## CrNaSi2O6 (C2/c, No. 15)
r2SCANh results
V/N: 10.4 Å³/atom
expt.: volume 10.46 Å³/atom (diffraction)

## mercuric sulfate (HgSO4) (Pmn2_1, No. 31)
vdW-DF2 results
V/N: 14.1 Å³/atom
expt.: volume 12.59 Å³/atom (diffraction)

## GaMnFe2 (Fm-3m, No. 225)
LAK results
V/N: 14.2 Å³/atom

## tetragonal potassium azide (I4/mcm, No. 140)
revPBE results
V/N: 19.2 Å³/atom
expt.: volume 16.62 Å³/atom (diffraction)

## molybdenum sesquisulfide (Mo2S3) (P2_1/m, No. 11)
OFR2 results
V/N: 16.3 Å³/atom
expt.: volume 16.48 Å³/atom (diffraction)

## trinickel silicide (Ni3Si) (Pm-3m, No. 221)
revPBE+D3 results
V/N: 10.2 Å³/atom

## B2 cesium chloride
r2SCAN0 results
V/N: 35.2 Å³/atom
expt.: volume 34.84 Å³/atom (diffraction)

## antifluorite rubidium sulfide
PET-OMATPES (a learned potential that was trained on r2SCAN), at its own relaxed structure and not DFT's results
V/N: 39.3 Å³/atom
expt.: volume 37.31 Å³/atom (diffraction)

## PdAg2O2 (Immm, No. 71)
HSEsol results
V/N: 13.3 Å³/atom
expt.: volume 13.56 Å³/atom (diffraction)

## 1T-titanium diselenide
HSE06+D3 results
V/N: 20.2 Å³/atom
expt.: volume 21.80 Å³/atom (diffraction)

## RbSb (P2_12_12_1, No. 19)
r2SCAN+D3 results
V/N: 41.9 Å³/atom
expt.: volume 42.17 Å³/atom (diffraction)

## scheelite strontium tungstate (I4_1/a, No. 88)
r2SCAN meta-GGA results
V/N: 14.7 Å³/atom

## graphite (carbon) (P6_3/mmc, No. 194)
vdW-DF-cx results
V/N: 8.7 Å³/atom
expt.: volume 8.82 Å³/atom (diffraction)

## TiRu2Ge (Fm-3m, No. 225)
PBE+D3 results
V/N: 13.6 Å³/atom

## rhodium silicide (RhSi) (P2_1/c, No. 14)
BEEF-vdW results
V/N: 13.5 Å³/atom
expt.: volume 13.04 Å³/atom (diffraction)

## β-gallium(II) sulfide (P6_3/mmc, No. 194)
MACE-MPA-0 (a learned potential that was trained on PBE), at its own relaxed structure and not DFT's results
V/N: 24.0 Å³/atom
expt.: volume 21.57 Å³/atom (diffraction)